Na1 O2 W1 in No. 166 | PBE | average DOS within approximately ±0.2 eV of the Fermi level 0.231 states/eV per atom | ⟨v_F⟩ 6.938 10⁵ m/s
Ge1 Mg4 O8 Si1 in No. 156, +0.8% uniaxial deformation along [0001] | rigid-ion Morse (force field) | strain-induced change in total energy 0.609 meV atom⁻¹ | axial stress under uniaxial loading (tensile positive) 2.201 GPa
Mo1 W1 in No. 65, ε_biax = +2% in the (010) plane | PET-OMat-S (machine-learned potential) | strain-induced change in total energy 17.37 meV atom⁻¹ | ⟨σ_∥⟩ (tension positive) 8.395 GPa
Co2 Pd1 Ru1 Si8 in No. 47, under 12 GPa pressure | r2SCAN | cell volume per atom 13.0 Å3/atom
fcc La | PBE | cell volume per atom 36.8 Å3/atom; vs lab value: volume 37.30 Å³/atom (diffraction)
B1 ScAs, (001) in-plane biaxial strain of +2%, no out-of-plane cell relaxation | PBE | average DOS within approximately ±0.2 eV of the Fermi level 0.136 states/eV per atom | strain-induced change in total energy 10.47 meV atom⁻¹ | ⟨σ_∥⟩ (tension positive) 3.930 GPa
Bi1 Na2 O6 Sb1 in No. 146, ε_biax = -0.5% in the (0001) plane | PBE0@PBE | calculated bandgap 4.00 eV
TiMoS4 in P-6m2, at 6 GPa | PBEsol | calculated bandgap 0.00 eV
Ge1 O4 Si1 in No. 119 | PBEsol | cell volume per atom 9.6 Å3/atom
Si5Ge3 in P-43m, +1.2% biaxial strain in the (111) plane | GFN1-xTB (tight binding) | strain-induced change in total energy 3.253 meV atom⁻¹ | ⟨σ_∥⟩ (tension positive) 1.858 GPa
Ge1 Si3 in No. 12, -0.75% uniaxial deformation along [100] | Tersoff (force field) | strain-induced change in total energy 0.576 meV atom⁻¹ | axial stress under uniaxial loading (tensile positive) -1.204 GPa
Pd1 Ti2 Zn1 in No. 123, ε_biax = -1% in the (001) plane | PBEsol | out-of-plane strain ε_⊥ for the (001) orientation 1.605 %